Calculated properties

Ba4Ge3S9Cl2 (P63) by SCAN -> volume per atom 28 Å3/atom; vs measured: volume = 27.96 Å³/atom (293 K, diffraction)
SrZrO3 (Pnma, No. 62) by SCAN -> volume per atom 14 Å3/atom; vs measured: volume = 13.79 Å³/atom (diffraction)
CsB3O5 (P212121, No. 19) by SCAN -> volume per atom 13 Å3/atom; vs measured: volume = 13.35 Å³/atom (diffraction)
cubic perovskite CsCaCl3 (Pm-3m) by optB86b-vdW -> volume per atom 31 Å3/atom
cubic BSb by BEEF-vdW -> volume per atom 19 Å3/atom
PbCrO4 (P21/c, No. 14) by r2SCAN meta-GGA -> volume per atom 15 Å3/atom; vs measured: volume = 14.62 Å³/atom (diffraction)
LaNi (Cmcm, No. 63) by vdW-DF-cx -> volume per atom 22 Å3/atom
Na3Sn2ClF6 (R-3c, No. 167) by optB88-vdW -> volume per atom 17 Å3/atom
CePt2 (Fd-3m, No. 227) by r2SCAN+D3 -> volume per atom 19 Å3/atom
antifluorite Na2Se by DFT (PBE) -> volume per atom 27 Å3/atom; vs measured: volume = 26.31 Å³/atom (diffraction)
Ru2VSi (Fm-3m, No. 225) by SCAN -> volume per atom 13 Å3/atom
LuPd3 (Pm-3m, No. 221) by BLYP -> volume per atom 18 Å3/atom; vs measured: volume = 16.43 Å³/atom (diffraction)
thio-LISICON Li4GeS4 by rVV10 -> volume per atom 19 Å3/atom; vs measured: volume = 18.59 Å³/atom (diffraction)
half-Heusler YNiSb by r2SCAN meta-GGA -> volume per atom 21 Å3/atom; vs measured: volume = 20.96 Å³/atom (diffraction)
1T-NiTe2 (P-3m1, No. 164) by B3LYP -> volume per atom 26 Å3/atom; vs measured: volume = 22.94 Å³/atom (diffraction)
GdPdBi (F-43m, No. 216) by vdW-DF-cx -> volume per atom 25 Å3/atom
CuHg(SeO3)2 (P21/c, No. 14) by BLYP (remark: it relaxed far from the starting structure) -> volume per atom 44 Å3/atom; vs measured: volume = 14.51 Å³/atom (293 K, diffraction)
BaMnF4 (Cmc21, No. 36) by r2SCAN+rVV10 -> volume per atom 16 Å3/atom; vs measured: volume = 15.93 Å³/atom (255 K, diffraction)
FeSO4 (Pnma, No. 62) by RPBE -> volume per atom 13 Å3/atom; vs measured: volume = 11.81 Å³/atom (293 K, diffraction)
Bi2Mo2O9 (P21/c) by rVV10 -> volume per atom 15 Å3/atom; vs measured: volume = 14.81 Å³/atom (diffraction)
La10OSe14 (I41/acd, No. 142) by r2SCANh -> volume per atom 27 Å3/atom; vs measured: volume = 26.52 Å³/atom (153 K, diffraction)
Cu12Sb4S13 tetrahedrite by HSE06 hybrid DFT -> volume per atom 19 Å3/atom; vs measured: volume = 19.00 Å³/atom (295 K, diffraction)
monazite-type LaVO4 by PBE+D3 -> volume per atom 14 Å3/atom; vs measured: volume = 13.90 Å³/atom (293 K, diffraction)
wurtzite CuH by r2SCAN, at 300 K with vibrations -> volume per atom 8 Å3/atom; vs measured: volume = 8.36 Å³/atom (diffraction)